At the PBEsol level, SrSc₂TiO₆ (No. 26) shows an average volume per atom of 12 Å³/atom.
At the r2SCAN level, Cu₆SbAsSe₈ (No. 38) shows an average volume per atom of 22 Å³/atom.
At the PBE+D3(BJ) level, 2H-silicon carbide ((0001) plane strained biaxially by +1.5%) shows an average volume per atom of 11 Å³/atom. In the lab, unstrained SiC (P63mc) shows a volume of 10.34 Å³/atom (diffraction).
At the PBE level, AgBiO₂ (No. 26) ((001) plane strained biaxially by -2%) shows an average volume per atom of 17 Å³/atom.